Simulation summary

Formula & Space group & System & Theory & Remark & Result & observed \\
\hline
Cd$_4$Mg$_2$S$_3$Se$_3$ & P3m1 & neutral Se monovacancy (next to 3 Cd and 1 Mg), supercell size: 48 atoms & r2SCAN & - & average outward breathing displacement of the defect's nearest neighbours -0.283 Å; largest atomic shift in the host crystal 0.503 Å & - \\
MnZr$_6$Si$_2$ & P31m & neutral Si monovacancy, supercell size: 27 atoms & PBEsol & - & electronic density of states near the Fermi level (within about 0.4 eV) 1.058 states/eV per atom & - \\
Sr$_2$N$_2$F & C2/c & (010) facet, 8.4 Å thick film & PBEsol & - & E$_{vac}$ − E$_F$ 2.05 eV & - \\
Hf3Ti4C2N5 & R3m & O substituting for N (site 2 of 5), 20% O & r2SCAN & - & lattice parameter a 3.128 Å; lattice parameter c 53.14 Å; mean distance between the dopant and its 6 nearest neighbours 2.244 Å; per-atom volume change ΔV/V$_0$ 0.589 % & - \\
TiSnPt2S8 & P3m1 & - & HSE06 & - & theoretical largest energy gap near the Fermi level 0.701 eV; theoretical energy gap between occupied and unoccupied states 0.701 eV & - \\
Re$_4$Hf$_9$O$_3$ & P6$_3$/mmc & neutral Re interstitial, supercell size: 32 atoms & r2SCAN & - & electronic density of states near the Fermi level (within about 0.4 eV) 0.572 states/eV per atom & - \\
RuCo4Ga3 & P4/mmm & - & PBEsol+DMFT & - & maximum long-time d-shell magnetic moment in the paramagnetic phase 0.370 μ_B; largest instantaneous d-electron local moment 1.593 μ_B; quasiparticle mass enhancement 1/Z 1.555 & - \\
Zn$_2$Ir$_3$ & R-3m & (10-11) facet, 4.7 Å thick film & HSE06 & doubtful: it includes the strain energy of another functional's geometry & γ$_{surf}$ 2.33 J/m² & - \\
NbTaAsP & Cc & neutral Ta monovacancy (site 2 of 2), 32-atom supercell, referenced to the pure elements & BEEF-vdW & - & E$_{form}$ 3.42 eV & - \\
SrAuAs & P-6m2 & Cu substituting for Au (site 2 of 2), 1 in 12 & HSE06 & - & energy of substitution 0.24 eV & - \\
YbBr$_2$ & Pbcn & (001) facet, 10.8 Å thick film & TM & 4f levels left out & CBM depth below vacuum 2.91 eV & - \\
PdSmP & P6$_3$/mmc & (11-20) facet, 4.1 Å thick film & PBEsol & - & mean nearest-neighbour distance 2.526 Å; height difference between the highest and lowest nuclei in the film 2.057 Å; min. internuclear distance 2.326 Å & - \\
BaZrO3 & I4/mcm & - & rigid-ion Morse (force field) & doubtful & G$_H$ 104.3 GPa; Young's modulus (Voigt–Reuss–Hill average) 262.3 GPa; elastic constant C$_{11}$ 375.9 GPa; elastic constant C$_{12}$ 82.82 GPa; elastic constant C$_{44}$ 82.81 GPa; Poisson's ratio (Voigt–Reuss–Hill average) 0.258 & BaZrO3 (Pm-3m): Young's modulus 240.5 GPa (polycrystal, 96% dense, 298 K), Poisson's ratio 0.31; BaZrO3 (cubic perovskite, Pm-3m): shear modulus 103 GPa \\
zinc-blende AlN & - & Cr substitutional on Al, sublattice concentration 1/27 & N12 & - & total spin magnetic moment of the cell 3.001 μ_B; maximum spin magnetic moment on a single atom 2.398 μ_B & - \\
Pt7Ni5 & P2/m & - & r2SCAN & - & lattice parameter a 5.386 Å; cell parameter along the b axis 3.787 Å; lattice parameter c 8.443 Å & - \\
GaV$_5$Ge$_2$ & C2/c & neutral vanadium monovacancy (6-fold site), 32-atom supercell, referenced to the pure elements & HSE06 & doubtful: it includes the strain energy of another functional's geometry & E$_{form}$ 2.70 eV & - \\
CrSeI & P2$_1$/m & - & rVV10 & without LO-TO splitting & highest-frequency Γ mode without LO–TO splitting 260 1/cm & - \\
WMoSSe3 & - & sheet & HSE06 & - & theoretical largest energy gap near the Fermi level 2.084 eV; theoretical energy gap between occupied and unoccupied states 2.084 eV & - \\
Hf3Zr2ScCoBi2 & Ama2 & - & r2SCAN+rVV10 & - & electronic density of states near the Fermi level (within about 0.4 eV) 0.803 states/eV per atom; mixing energy relative to Hf$_4$Zr$_2$CoBi$_2$ and Zr$_2$Sc$_4$CoBi$_2$ in the Amm2 structure 22.47 meV atom⁻¹ & - \\
RaB$_2$SnO$_6$ & R-3 & - & DD-r2SCANH & - & theoretical largest energy gap near the Fermi level 7.399 eV; theoretical energy gap between occupied and unoccupied states 7.399 eV & - \\
PdPt$_4$Fe$_5$ & P2/m & - & r2SCAN & without LO-TO splitting & highest-frequency Γ mode without LO–TO splitting 252 1/cm & - \\
ZrNbGa & I4/mmm & (100) surface, 9.6 Å film & HSE06 & - & theoretical E$_g$ 0.00 eV & - \\
TiMg$_6$O$_8$ & Fm-3m & Na substitutional on Mg, sublattice concentration 1/24 & PBEsol & - & total spin magnetic moment of the cell 0.921 μ_B; maximum spin magnetic moment on a single atom 0.065 μ_B & - \\
Mn$_3$Nb$_2$Ta & P4/mmm & - & r2SCAN & - & formation energy from the elements -0.04 eV/atom & - \\